cubic SrPtF$_6$ [No. 225], +3% biaxial strain in the (001) plane
functional: DFT-r2SCAN
remark: doubtful
hole mass (harmonic mean over directions): 7.154 m_e

orthorhombic copper nickel tin sulfide [No. 42]
functional: DFT-PBEsol
density: 4.892 g/cm³
mean distance to the nearest neighbour: 2.233 Å
lattice constant a: 7.473 Å
lattice constant b: 7.484 Å
lattice constant c: 10.50 Å
mean distance from the Ni site to its 4 nearest neighbours: 2.176 Å

tetragonal NbAu$_6$Ni [No. 123]
functional: PET-OMat-S (machine-learned potential)
volume: 17.1 Å³ per atom

HfTi5Ga2O2 [Amm2]
functional: DFT-r2SCAN
energy of formation: -1.44 eV per atom

PbH3F2NOS [P-1], at 0.5 GPa
functional: HSE06+D3
volume: 14.4 Å³ per atom

MgTiIrGa [F-43m]
functional: DFT-r2SCAN
energy of formation: -0.64 eV per atom

RuPt2AgAu4 [R-3m]
functional: DFT-r2SCAN
net moment: 0.31 μB per atom

tetragonal CrNi$_2$Rh [No. 123]
functional: DFT-r2SCAN
remark: doubtful
net moment: 0.35 μB per atom

La2Ni4Sb2CN [C2/m]
functional: HSE03
volume: 16.5 Å³ per atom

tetragonal Fe$_4$Pt [No. 87], spins 120° spiral
functional: DFT-PBEsol
theoretical band gap: 0.00 eV

rhombohedral MgAl$_2$SnO$_6$ [No. 146]
functional: DFT-r2SCAN
remark: doubtful
hole mass (harmonic mean over directions): 1.808 m_e

La4Al3 [R-3]
functional: r²SCAN+SOC
volume: 28.6 Å³ per atom

Ta2Zr2S6TeSe [Cm]
functional: DFT-r2SCAN
energy of formation: -1.35 eV per atom

Dy2RePt3Si4 [P-4m2]
functional: DFT-PBEsol
density of states within about 0.2 eV of the Fermi level: 1.655 states/eV per atom
spin polarisation near the Fermi level: -74.72 %
largest spin moment on one atom: 4.721 μB

trigonal bismuth sulfide [No. 159], -1.6% biaxial strain in the (0001) plane
functional: DFT-HSE06
mean electron mass: 0.24 electron masses
expt.: Bi2S3 (Pnma): electron mass 0.76 m_e (polycrystal, 3.4e+19 carriers per cm³, 295 K)

trigonal PbGeSi [No. 164], -1.2% biaxial strain in the (0001) plane
functional: DFT-HSE06
volume: 26.6 Å³ per atom